First-principles data

Formula  Space group  System  Functional  Remark  E_vac − E_VBM [eV]  experimental value
ZnCdO2(11-20) slab  P3m1  13.5 Å film  PBEsol0  -  6.99  -
γ-GaSe  R3m  2D form, 1 layer  optB88-vdW  -  6.12  GaSe (P-6m2): ionisation energy 5.4 eV (ultraviolet photoemission in ultrahigh vacuum)
Ga2InPAs2(100) slab  Imm2  4.1 Å film  PBEsol  -  5.29  -
AlIn4P3As2(010) slab  Cm  6.2 Å film  HSE06@PBE  -  5.59  -
InAl3P2Sb2(010) slab  Cm  10.6 Å film  PBE+D3  -  5.14  -
MgCd2SeTe2  Cm  (010) surface, 9.0 Å film  PBEsol  -  5.66  -
3C-SiC(110) slab  -  9.3 Å film, hydrogen-capped  HSE06@PBE  -  5.69  -
RbCl  Pm-3m  (110) surface, 11.0 Å film  HSE06@PBE  -  6.49  -
β-Ga2O3(100) slab  C2/m  17.9 Å film  RPBE  -  7.02  -
rhombohedral Bi2Se3  R-3m  2D form, 2 layers  HSE06@PBE  -  5.78  -
AlInN2(110) slab  I-42d  8.3 Å film  PW91  -  5.28  -
VTlO3(010) slab  Pbcm  5.5 Å film  PBEsol  -  7.11  -
SnSiO4(100) slab  I-4  5.3 Å film  HSE06  -  8.98  -
GeSb2Te4  R3m  sheet, 1 layer  rev-vdW-DF2  doubtful  5.33  -
AlYO3(11-20) slab  R-3c  7.9 Å film  r2SCAN  -  6.74  -
Ge2SSe  Pmc21  2D form, 4 layers  SCAN  doubtful  4.91  Ge2SSe (alloy, Pnma): ionisation energy 5.6 eV (XPS)